DFT results

monoclinic NaMn₂(PO₄)(P₂O₇) (space group C2/c), temperature: 300 by r²SCAN → four-phonon contribution to the total scattering rate of heat-carrying phonons at room temperature (BTE, r2SCAN) 18.8 %, phonon mean free path at 50% cumulative lattice thermal conductivity at room temperature (BTE, r2SCAN) 2.7 nm
cubic NdPd₃Se₄ (space group Pm3̄n) by phonons alone in r²SCAN, at 300 K → r2SCAN electron mean free path at room temperature, including any spin-orbit correction 5.5 nm, ρph(300 K) from r2SCAN with any SOC correction 86.99 μΩ·cm
rhombohedral GeSe (space group R3m) by r²SCAN+rVV10 → orientationally averaged coefficient of linear thermal expansion αL at room temperature from fully quasiharmonic r²SCAN calculations 13.5 ppm/°C, absolute ratio of negative- to positive-Grüneisen mode contributions to thermal expansion at room temperature, calculated with r²SCAN 16 %, min. directional CLTE (r2SCAN, 300 K) 0.6 ppm/°C, maximum coefficient of linear thermal expansion in any direction at room temperature (r2SCAN) 18.7 ppm/°C
orthorhombic KBaPSe₄ (space group Pnma) by perturbation theory (r²SCAN) → ion-clamped dielectric constant passed to AMSET 4.5
monoclinic Zr₅O₂ (space group C2/c), (100) surface plane by r²SCAN → E_vac − EF 3.3 eV
Li2AgAl (space group F-43m) by r²SCAN → atomic volume 15 Å³/atom [experimental value: volume = 16.00 Å³/atom (diffraction)]
tetragonal PrNi₂As₂ (space group P4/nmm) by r²SCAN → incompressibility 127 GPa
rhombohedral Pt₃Ag₂ (space group R3̄m) by r²SCAN+rVV10 → shear modulus of elasticity 64 GPa, Young's modulus 173 GPa
orthorhombic HoGeSi (space group Cmcm) by r²SCAN, for the best-conducting or the mean polarisation (remark: above a zero of ε1 at 3.13 eV that is too damped to count) → energy ħω_pl of the lowest plasma resonance (highest-conductivity or mean polarisation) 15.80 eV
orthorhombic NaLuTi₂O₆ (space group Pmn2₁) by HSEsol → atomic volume 10 Å³/atom
rhombohedral Zr₆N (space group R3̄) by r²SCAN → total magnetic moment per atom 0.0 μB per atom
monoclinic Cu₂MgSiTeSe₃ (space group Cm) by r²SCAN → static relative permittivity 10
cubic Li₂PdAl (space group F4̄3m) by r²SCAN → incompressibility 73 GPa
monoclinic Y₄C₇ (space group P2₁/c) by r²SCAN → incompressibility 118 GPa
triclinic MoAs₁₄O₂₄ (space group P1) by HSE → formation energy from the elements -1.2 eV per atom
rhombohedral AlGeSe (space group R3̄m) by G0W0 from r²SCAN → p-type Fermi surface complexity factor Nv*K* from G0W0 3.7, minimum directional hole effective mass (G₀W₀) 0.19 m_0, assured hole Fermi-surface complexity factor Nv*K* at the G₀W₀ level 3.7, assured m*_DOS,h (G₀W₀) 0.67 m_0
orthorhombic Li₃AuS₂ (space group Ibam), (112) surface plane by r²SCAN → surface formation energy 0.5 J m⁻²
Sc2Ga2S (space group R-3m) by r²SCAN → formation energy from the elements -1.0 eV per atom
triclinic HgI₇ (space group P1̄) by r²SCAN+rVV10 → D_calc 5.56 g/cm³, E_coh 1.43 eV per atom, DOS at the Fermi level 0.28 per eV per atom
hexagonal InAlO₃ (space group P6₃/mmc) by Boltzmann equation in r²SCAN → ratio of coherence conductivity κc to total lattice thermal conductivity κL at room temperature (BTE with the r2SCAN functional) 0.96 %, ratio of maximum to minimum directional lattice thermal conductivity at room temperature from the Boltzmann transport equation with the r2SCAN functional 1.15, minimum principal component of κph(300 K) from the BTE at the r²SCAN level 26.21 W m⁻¹ K⁻¹, mean relative phonon linewidth at room temperature (BTE, r2SCAN) 1.04 %, Tr(κL)/3 (r2SCAN, T = 300 K) 28.8 W m⁻¹ K⁻¹
ScAl7N8 (space group Cm) by GW (G0W0 from r²SCAN) → calculated electronic band gap 6.0 eV
tetragonal In₂AsP (space group P4̄m2) by B3LYP → formation energy from the elements -0.4 eV per atom
orthorhombic Ga₅As₃Te₃ (space group Pmm2) by HSE → calculated electronic band gap 0.4 eV
ThCr2Si2-type ScCo₂Si₂, (001) surface plane, NM calculation by r²SCAN → E_vac − EF 3.3 eV